{"formula": "VZrPt2S8", "sg": "P3m1", "xc": "rev-vdW-DF2", "heat of formation [eV per atom]": -0.9}
{"formula": "Co4PdCu", "sg": "P-6", "case": "-0.8% uniaxial strain along [11-20]", "xc": "EAM (force field)", "mean atomic volume [Å³ per atom]": 12}
{"formula": "α-O", "sg": "C2/m", "case": "started as C2/m", "xc": "BEEF-vdW", "bulk modulus B0 [GPa]": 8, "measured": "bulk modulus = 3.6 GPa (at 8 K, from the isothermal compressibility)"}
{"formula": "PbCoS2", "sg": "P4/nmm", "case": "no spin", "xc": "GGA-PBEsol", "a [Å]": 4.124, "unit cell dimension c [Å]": 8.693, "mass density [g cm⁻³]": 7.420, "⟨dNN⟩ [Å]": 2.400}
{"formula": "monoclinic CaGe2O5", "case": "(100)-plane biaxial strain: +2.4%", "xc": "LDA", "calculated smallest direct gap [eV]": 2.196}
{"formula": "Ca2Cu3PdGe2P2", "sg": "C2", "xc": "r²SCAN", "minimum first-shell distance around Cu [Å]": 2.368, "distance from copper to the furthest atom in its first coordination sphere [Å]": 2.467}
{"formula": "Si3C2Sn", "sg": "P3m1", "case": "(0001)-plane biaxial strain: -0.75%", "xc": "r²SCAN", "out-of-plane strain ε⊥ for the (0001) orientation [%]": 0.246}
{"formula": "MnGe2", "sg": "P4/mmm", "case": "ferromagnetically ordered", "xc": "PBEsol+SOC", "density of states within about 0.4 eV of the Fermi energy [states/eV per atom]": 0.638, "largest local magnetic moment (spin contribution) [μB]": 0.681, "largest orbital moment magnitude on any atom [μB]": 0.007}
{"formula": "Mn2CrSiS6", "sg": "R3", "xc": "SevenNet-0 (machine-learned potential)", "bulk modulus B0 [GPa]": 71}
{"formula": "wolfram", "sg": "Fd-3m", "case": "(001)-plane biaxial strain: +2.25%", "xc": "PET-OMat-S (machine-learned potential)", "mean atomic volume [Å³ per atom]": 17, "measured": "unstrained W (Im-3m): volume = 15.85 Å³/atom (diffraction)"}
{"formula": "tungsten diphosphide", "sg": "Cmc21", "xc": "GGA-PBEsol", "density of states within about 0.2 eV of the Fermi energy [states/eV per atom]": 0.182}
{"formula": "RbPrTe2", "sg": "R-3m", "xc": "PBEsol+U+SOC", "largest local magnetic moment (spin contribution) [μB]": 1.860, "largest orbital moment magnitude on any atom [μB]": 2.364}